Simulation summary

compound; symmetry; case; functional; remark; result; measured
Li2O; Pnma; Ir substituting for Li (4-fold site), 1 in 32; GGA-PBEsol; doubtful; computed widest gap in the density of states around EF 2.195 eV; undoped Li2O (Fm-3m): band gap 8.0 eV
K2PbSn2Se4; C2/m; (010) surface, 4.2 Å film; LDA; doubtful: it includes the strain energy of another functional's geometry; surface energy 0.35 J m-2; -
ZrPd7As2; I4/mmm; (100) surface, 6.1 Å film; HSE06; -; electron work function 4.36 eV; -
Ta₅Nb₃C₂N₂; P3m1; V_Ta⁰ defect (site 3 of 5), 48-atom host supercell, chemical potentials taken from the elemental phases; rMS-RPBEl; doubtful: it includes the strain energy of another functional's geometry; formation energy E_f 2.83 eV; -